Computed values

Compound & Symmetry & Case & experimental value & Method & Remark & Result \\
\hline
Hf3ZrO8 & P-42m & -2% uniaxial strain along [001] & - & HSE06@PBE & - & calculated band-gap energy 6.2 eV \\
ScAlN$_{2}$ & #187 & - & - & PET-MAD-S 1.6+D3(BJ) (machine-learned potential) & - & E$_{f}$ -1.7 eV per atom \\
Ga$_{6}$Se$_{5}$S & #8 & - & - & MACE-MPA-0+D3(BJ) (machine-learned potential) & without LO-TO splitting & ω$_{max}$(Γ) 308 cm^-1 \\
Tb4SmMn2Bi & I4/mcm & - & - & PBE & - & a 7.834 angstrom; c-axis length 13.93 angstrom \\
Sn$_{3}$Si$_{5}$ & #6 & - & - & PET-OMat-S (machine-learned potential) & without LO-TO splitting & ω$_{max}$(Γ) 444 cm^-1 \\
VTi2ZrN4 & P2/m & -1% biaxial strain in the (010) plane & - & PBEsol & - & mean atomic volume 10 Å^3/atom \\
PdNiGe & #156 & - & - & PBEsol & doubtful: it relaxed to a cell whose proportions differ from the given one's by over 8% & calculated band-gap energy 0.0 eV \\
In2GaAlS6 & Cm & - & - & LDA & - & mean atomic volume 20 Å^3/atom \\
HfSiO$_{4}$ & #115 & under an applied pressure of 5 GPa & HfSiO4 (tetragonal, I41/amd) at ambient pressure: density = 7 g/cm³ (298 K) & PBEsol & - & a 3.298 angstrom; c-axis length 5.284 angstrom; volumetric mass density 7.815 g/cm3; mean nearest-neighbor separation 1.875 angstrom \\
demicheleite-(Br) (BiSBr) & - & - & volume = 26.00 Å³/atom (diffraction) & LDA & - & mean atomic volume 26 Å^3/atom \\
InAlAsSb & Pmm2 & - & - & PBEsol & - & mean atomic volume 29 Å^3/atom \\
Ga$_{6}$P$_{5}$As & #25 & - & - & LDA & - & calculated band-gap energy 1.1 eV \\